DFT results

At the r2SCAN+U level, CaNi3CoO8 (R-3m) shows an average volume per atom of 11.5 Å³ per atom.
According to r²SCAN, triclinic SrCa$_2$CuF$_8$ (P$\bar{1}$) has an average volume per atom of 13.9 Å³ per atom.
According to r²SCAN, orthorhombic SrYO(BO$_3$) (Pnma) has an average volume per atom of 13.7 Å³ per atom.
In experiments on Na2CuP (Cmcm), the volume is 20.05 Å³/atom (diffraction). According to r²SCAN, orthorhombic Na$_2$CuP (Cmcm) has an average volume per atom of 19.4 Å³ per atom.
At the r2SCAN+rVV10 level, ZrTiS4 (P2/m) shows an average volume per atom of 21.1 Å³ per atom.
In the lab, BaCo2(PO4)2 (P-3) shows a volume of 15.01 Å³/atom (diffraction). At the r2SCAN+U level, trigonal BaCo$_2$(PO$_4$)$_2$ (P$\bar{3}$) shows an average volume per atom of 15.4 Å³ per atom.
According to r2SCAN+rVV10, Bi2In2Se5 (P-3m1) has an average volume per atom of 27.1 Å³ per atom.
At the r2SCAN+rVV10 level, rhombohedral Mn$_3$PSe$_8$ (R$\bar{3}$m) shows an average volume per atom of 21.4 Å³ per atom.
In experiments on CoCl2·2H2O (C2/m), the volume is 12.02 Å³/atom (5 K, diffraction). At the r2SCAN+U+rVV10 level, monoclinic CoCl$_2$·2H$_2$O (C2/m) shows an average volume per atom of 11.8 Å³ per atom.
As measured, NbTe2 (C2/m) has a volume of 26.20 Å³/atom (diffraction). According to r2SCAN+rVV10, monoclinic NbTe2 (C2/m) has an average volume per atom of 26.6 Å³ per atom.
In experiments on CoO2 (Cm), the volume is 10.12 Å³/atom (diffraction). At the r2SCAN+U+rVV10 level, CdI2-type CoO$_2$ shows an average volume per atom of 9.8 Å³ per atom.
According to r²SCAN, gamma-TiH (P42/mmc) has an average volume per atom of 9.9 Å³ per atom.
According to r2SCAN+U, tetragonal MnF$_4$ (I4$_1$/a) has an average volume per atom of 12.1 Å³ per atom.
At the r²SCAN level, double perovskite Eu$_2$HoTaO$_6$ shows an average volume per atom of 13.8 Å³ per atom.
According to r²SCAN, orthorhombic Na$_2$PtS$_2$ (Cmc2$_1$) has an average volume per atom of 20.0 Å³ per atom.
Measurements on Ca2CoSi2O7 (P-421m) find a volume of 12.80 Å³/atom (diffraction). According to r2SCAN+U, Co-åkermanite (Ca$_2$CoSi$_2$O$_7$) has an average volume per atom of 12.8 Å³ per atom.